Calculated properties

At the r2SCAN+U level, orthorhombic NbCrBiO6 (#35) (remark: may be too low, without LO-TO splitting) shows a frequency of the highest phonon mode of 807 cm-1. According to r²SCAN, rhombohedral Cs3B12H12I (#166) has a frequency of the highest phonon mode of 2581 cm-1, a phonon band centre of 898 cm-1, a θD (from mean phonon frequency) of 1722 K, a largest frequency gap in the phonon band structure of 1428 cm-1, a zero-point energy of 167.0 meV per atom and a constant-volume specific heat (Cv, 298 K) of 0.448 J g⁻¹ K⁻¹. At the r²SCAN level, tetragonal PdLa2BaO5 (#127) shows a frequency of the highest phonon mode of 663 cm-1, a phonon band centre of 257 cm-1, a θD (from mean phonon frequency) of 492 K, a largest frequency gap in the phonon band structure of 109 cm-1, a zero-point energy of 47.7 meV per atom and a constant-volume specific heat (Cv, 298 K) of 0.319 J g⁻¹ K⁻¹. At the r2SCAN+U level, orthorhombic NbCoBa4O8 (#65) shows a frequency of the highest phonon mode of 738 cm-1, a phonon band centre of 268 cm-1, a θD (from mean phonon frequency) of 514 K, a largest frequency gap in the phonon band structure of 54 cm-1, a zero-point energy of 49.8 meV per atom and a constant-volume specific heat (Cv, 298 K) of 0.357 J g⁻¹ K⁻¹. At the r2SCAN+U level, monoclinic V2CrKO7 (#13) shows a frequency of the highest phonon mode of 1046 cm-1, a phonon band centre of 399 cm-1, a θD (from mean phonon frequency) of 765 K, a largest frequency gap in the phonon band structure of 123 cm-1, a zero-point energy of 74.2 meV per atom and a constant-volume specific heat (Cv, 298 K) of 0.655 J g⁻¹ K⁻¹. At the r²SCAN level, AgZn2InS4 (I-42m) shows a frequency of the highest phonon mode of 356 cm-1, an ωLO,max at Γ of 356 cm-1, a phonon band centre of 192 cm-1, a θD (from mean phonon frequency) of 367 K, a largest frequency gap in the phonon band structure of 67 cm-1 and a zero-point energy of 35.6 meV per atom. According to r²SCAN, 12R-AlNaCs2F6 has a frequency of the highest phonon mode of 636 cm-1, an ωLO,max at Γ of 636 cm-1, a phonon band centre of 250 cm-1, a θD (from mean phonon frequency) of 480 K, a largest frequency gap in the phonon band structure of 105 cm-1 and a zero-point energy of 46.5 meV per atom. At the r2SCAN+rVV10 level, tetragonal Sr5Sb3F (#140) shows a frequency of the highest phonon mode of 295 cm-1, an ωLO,max at Γ of 293 cm-1, a phonon band centre of 116 cm-1, a θD (from mean phonon frequency) of 222 K, a largest frequency gap in the phonon band structure of 46 cm-1 and a zero-point energy of 21.6 meV per atom. At the r²SCAN level, tetragonal La2CaS2F4 (#139) shows a frequency of the highest phonon mode of 425 cm-1, an ωLO,max at Γ of 424 cm-1, a phonon band centre of 214 cm-1, a θD (from mean phonon frequency) of 410 K, a largest frequency gap in the phonon band structure of 0 cm-1 and a zero-point energy of 39.7 meV per atom. At the r²SCAN level, KNaSmTaO5 (P4/nmm) shows a frequency of the highest phonon mode of 846 cm-1, an ωLO,max at Γ of 846 cm-1, a phonon band centre of 309 cm-1, a θD (from mean phonon frequency) of 593 K, a largest frequency gap in the phonon band structure of 45 cm-1 and a zero-point energy of 57.5 meV per atom. According to r2SCAN+U, orthorhombic Mn3SiO4F2 (#62) has a frequency of the highest phonon mode of 1005 cm-1, an ωLO,max at Γ of 1005 cm-1, a phonon band centre of 355 cm-1, a θD (from mean phonon frequency) of 681 K, a largest frequency gap in the phonon band structure of 233 cm-1 and a zero-point energy of 66.0 meV per atom. At the r²SCAN level, Sr5TaN4F2 (Amm2) (remark: has imaginary modes; may be too low, without LO-TO splitting) shows a frequency of the highest phonon mode of 794 cm-1. According to r2SCAN+U, monoclinic BaFe2Se4O12 (#13) has a frequency of the highest phonon mode of 853 cm-1, a phonon band centre of 352 cm-1, a θD (from mean phonon frequency) of 675 K, a largest frequency gap in the phonon band structure of 115 cm-1, a zero-point energy of 65.5 meV per atom and a constant-volume specific heat (Cv, 298 K) of 0.479 J g⁻¹ K⁻¹. At the r²SCAN level, orthorhombic MgRb2H4 (#62) shows a frequency of the highest phonon mode of 1385 cm-1, an ωLO,max at Γ of 1380 cm-1, a phonon band centre of 474 cm-1, a θD (from mean phonon frequency) of 910 K, a largest frequency gap in the phonon band structure of 438 cm-1 and a zero-point energy of 88.2 meV per atom. According to r²SCAN, wurtzstannite CZTS has a frequency of the highest phonon mode of 362 cm-1, an ωLO,max at Γ of 362 cm-1, a phonon band centre of 198 cm-1, a θD (from mean phonon frequency) of 379 K, a largest frequency gap in the phonon band structure of 71 cm-1 and a zero-point energy of 36.8 meV per atom. In the lab, Cu2ZnSnS4 (I-4) shows a Debye temperature of 302 K (single crystal, calorimetric, heat capacity below 7 K). According to r²SCAN, rhombohedral La2OSeF2 (#166) has a frequency of the highest phonon mode of 536 cm-1, an ωLO,max at Γ of 536 cm-1, a phonon band centre of 211 cm-1, a θD (from mean phonon frequency) of 405 K, a largest frequency gap in the phonon band structure of 9 cm-1 and a zero-point energy of 39.2 meV per atom. According to r²SCAN, orthorhombic HfCuTlS3 (#63) has a frequency of the highest phonon mode of 347 cm-1, a phonon band centre of 169 cm-1, a θD (from mean phonon frequency) of 324 K, a largest frequency gap in the phonon band structure of 0 cm-1, a zero-point energy of 31.4 meV per atom and a constant-volume specific heat (Cv, 298 K) of 0.257 J g⁻¹ K⁻¹. At the r²SCAN level, rhombohedral Sr2OCN2 (#166) shows a frequency of the highest phonon mode of 2219 cm-1, an ωLO,max at Γ of 2219 cm-1, a phonon band centre of 419 cm-1, a θD (from mean phonon frequency) of 804 K, a largest frequency gap in the phonon band structure of 720 cm-1 and a zero-point energy of 77.9 meV per atom. According to r²SCAN, Ca2Pd3O8 (R-3m) has a frequency of the highest phonon mode of 667 cm-1, an ωLO,max at Γ of 665 cm-1, a phonon band centre of 384 cm-1, a θD (from mean phonon frequency) of 737 K, a largest frequency gap in the phonon band structure of 18 cm-1 and a zero-point energy of 71.4 meV per atom. At the r2SCAN+U level, triclinic V2Ti2O7 (#1) shows a frequency of the highest phonon mode of 819 cm-1, an ωLO,max at Γ of 809 cm-1, a phonon band centre of 386 cm-1, a θD (from mean phonon frequency) of 740 K, a largest frequency gap in the phonon band structure of 0 cm-1 and a zero-point energy of 71.8 meV per atom. At the r²SCAN level, In2SnO5 (Cmcm) shows a frequency of the highest phonon mode of 776 cm-1, an ωLO,max at Γ of 762 cm-1, a phonon band centre of 341 cm-1, a θD (from mean phonon frequency) of 655 K, a largest frequency gap in the phonon band structure of 6 cm-1 and a zero-point energy of 63.5 meV per atom. According to r²SCAN, cubic RhAsTe (#198) has a frequency of the highest phonon mode of 264 cm-1, an ωLO,max at Γ of 264 cm-1, a phonon band centre of 179 cm-1, a θD (from mean phonon frequency) of 343 K, a largest frequency gap in the phonon band structure of 0 cm-1 and a zero-point energy of 33.2 meV per atom. At the r²SCAN level, half-Heusler BiPdSc (remark: may be too low, without LO-TO splitting) shows a frequency of the highest phonon mode of 231 cm-1. At the r²SCAN level, tetragonal Ni4HoP2 (#136) shows a frequency of the highest phonon mode of 389 cm-1, a phonon band centre of 215 cm-1, a θD (from mean phonon frequency) of 412 K, a largest frequency gap in the phonon band structure of 52 cm-1, a zero-point energy of 39.9 meV per atom and a constant-volume specific heat (Cv, 298 K) of 0.342 J g⁻¹ K⁻¹.